Computed values

At the DFT (r2SCAN) level, MgMnMo2N4 (11-20) (P-3m1, #164) (7.1-Å-thick slab) shows a net magnetic moment of 0.3 μB/atom.

Experimentally, bulk PbSe (Fm-3m) has a band gap of 0.27 eV (powder, diffuse reflectance). According to hybrid DFT (HSE06), the (110) surface of rock-salt PbSe (Fm-3m) (8.8 Å film) has a theoretical band gap of 1.8 eV.

According to DFT (r2SCAN), iron-site cobalt in KFeTe2 (C2/c, #15) (+3% biaxial strain in the (010) plane, 1/8 doping) (remark: doubtful: the moment doesn't fit the electron count, so bands are partly filled on this k-mesh) has a net spin moment of the cell of 1.698 μB and a largest spin moment on one atom of 3.331 μB.

At the DFT-PBE level, Al6As2PSb3 (Cm) shows a volume of 26 Å³/atom.

At the DFT-PBE level, PbSi2Ge3 (F222, #22) shows a theoretical band gap of 0.0 eV.

At the PBEsol+D3(BJ) level, the (100) surface of Te5Se (P2) (11.6 Å film) shows an ionization energy of 4.9 eV.

According to DFT-PBE, phosphorus-site antimony (3-fold site) in MoNiP (P-62m, #189) (1-in-9 replacement) has a lattice constant a of 5.921 Å, a lattice constant c of 3.792 Å, a mean distance from the doped site to its 3 nearest neighbours of 2.410 Å and a change in volume per atom of 3.440 %.

According to DFT-PBEsol, Cs2Pt3S4 (Fmmm, #69) has a formation energy of -0.8 eV/atom.

According to DFT-PBE, molybdenum-site iron in α-MoTe2 (-2% biaxial strain in the (0001) plane, 1/8 doping) has a net spin moment of the cell of 0.000 μB and a largest spin moment on one atom of 0.000 μB.

According to PET-MAD-S 1.6 (machine-learned potential), MgAl7 (11-20) (R-3m, #166) (7.2-Å-thick slab) has a surface energy of 1.0 J/m2.

At the vdW-DF-cx level, ordered NaTa0.5Nb0.5O3 (R3, #146) (remark: doubtful: it includes the strain energy of another functional's geometry) shows a formation energy of -2.7 eV/atom.

According to DFT (r2SCAN), carbon-site boron in CrMoCN (P-6m2, #187) (1-in-8 replacement) has a density of states within about 0.4 eV of the Fermi level of 0.395 states/eV per atom.

According to HSE06@PBE, Ga2AlAs3 (Imm2, #44) has a theoretical band gap of 1.7 eV.

According to DFT-PBEsol, Pb3HfZrTiO9 (P3m1, #156) has a mean electronic relative permittivity of 6.605, a long-wavelength refractive index (mean over directions) of 2.570 and a birefringence (extraordinary less ordinary index) of -0.078.

According to DFT (r2SCAN), tin-site copper (3-fold site) in Sn2GeSeTe2 (P3m1, #156) (1-in-8 replacement) has a lattice constant a of 4.217 Å, a lattice constant c of 11.34 Å, a mean distance from the doped site to its 3 nearest neighbours of 2.407 Å and a change in volume per atom of -2.144 %.

According to DFT (r2SCAN), ordered Si0.875Ge0.125 (Cm, #8) has a lattice constant a of 14.36 Å, a lattice constant b of 3.851 Å and a lattice constant c of 6.662 Å.

According to DFT-PBEsol, nitrogen-site oxygen (site 3 of 3) in SrSi6N8 (Imm2, #44) (1-in-16 replacement) has a lattice constant a of 7.858 Å, a lattice constant b of 9.311 Å, a lattice constant c of 4.824 Å, a mean distance from the doped site to its 3 nearest neighbours of 1.845 Å and a change in volume per atom of -0.043 %.

At the DFT-PBE level, AgCuIn2S4 (I-4, #82) shows a lattice constant a of 5.722 Å and a lattice constant c of 11.46 Å.

According to DFT-PBEsol, a neutral nitrogen vacancy defect (next to 6 Sc) in Sc5InN6 (C2/m, #12) (36-site supercell) has a mean outward shift of the defect site's first shell of neighbours of 0.088 Å and a largest shift of a host atom of 0.108 Å.

According to rigid-ion Morse (force field), ordered MgSn0.5Si0.5O3 (R3, #146) has an elastic Debye temperature of 608.1 K.

According to DFT-PBEsol, the (110) surface of VAl (P4/mmm) (3.8 Å film) has a density of states within about 0.2 eV of the Fermi level of 0.802 states/eV per atom.

According to DFT-PBE, neutral lithium at an interstitial site in β-Sn3N4 (N-rich environment, 28 atoms per supercell) has a formation energy of -1.1 eV.

According to DFT-PBEsol, a sheet of Mg4I3Br5 has an ionization energy of 6.4 eV.

At the PET-OMAD-S+D3(BJ) (machine-learned potential) level, ordered Cd0.75Zn0.25Se (010) (Cm, #8) (4.2-Å-thick slab) shows a surface energy of 0.5 J/m2.